Calculations on cubic LuLa₃O (Pm3̄m) with r2SCAN meta-GGA yield a lattice constant a of 5.163 Å, a density of 7.330 g/cm³, a mean distance to the nearest neighbour of 2.796 Å and a mean distance from Lu to its 12 nearest neighbours of 3.651 Å. Calculations on Zn2VSe4 (I-4) with r2SCAN meta-GGA yield a lattice constant a of 5.575 Å, a lattice constant c of 10.93 Å, a density of 4.864 g/cm³, a mean distance to the nearest neighbour of 2.383 Å and a mean distance from Se to its 3 nearest neighbours of 2.423 Å. Calculations on a 2D sheet of Ni₃GaTe₂ (two monolayers in the same orientation, tellurium above tellurium) with r²SCAN+D3(BJ) yield a lattice constant a of 3.932 Å, a mean distance to the nearest neighbour of 2.443 Å, a height between the outermost atoms of 13.69 Å and a spacing of the two layers' centres of 8.694 Å. With r²SCAN+D3(BJ), we obtain for a 2D sheet of Ti₂PSe₂ a lattice constant a of 3.504 Å, a mean distance to the nearest neighbour of 2.503 Å and a height between the outermost atoms of 5.947 Å. Calculations on tetragonal SiS₂ with r2SCAN meta-GGA yield a lattice constant a of 5.545 Å, a lattice constant c of 8.695 Å, a density of 2.291 g/cm³, a mean distance to the nearest neighbour of 2.136 Å and a mean distance from Si to its 4 nearest neighbours of 2.136 Å. In the lab, it shows a = 5.42, c = 8.718 Å (diffraction). In the lab, SiS2 (orthorhombic, Ibam) shows a density of 2.02 g/cm³. Calculations on tetragonal TaRu (P4/nmm) with r2SCAN meta-GGA yield a lattice constant a of 3.155 Å, a lattice constant c of 6.436 Å, a density of 14.62 g/cm³, a mean distance to the nearest neighbour of 2.623 Å and a mean distance from Ta to its 14 nearest neighbours of 2.934 Å. When TaRu (L1_0, P4/mmm) is measured, the density is 14.83 g/cm³. Calculations on a 2D sheet of GeSb₂Se₄ (bilayer, one layer rotated by 180°, Se directly above Ge) with r²SCAN+rVV10 yield a lattice constant a of 3.975 Å, a mean distance to the nearest neighbour of 2.765 Å, a height between the outermost atoms of 23.82 Å and a spacing of the two layers' centres of 13.38 Å. With r2SCAN meta-GGA, we obtain for trigonal TiNbNi₂Cu₂ (P3̄m1) a lattice constant a of 4.166 Å, a lattice constant c of 5.148 Å, a density of 8.269 g/cm³, a mean distance to the nearest neighbour of 2.466 Å and a mean distance from Ni to its 11 nearest neighbours of 2.614 Å.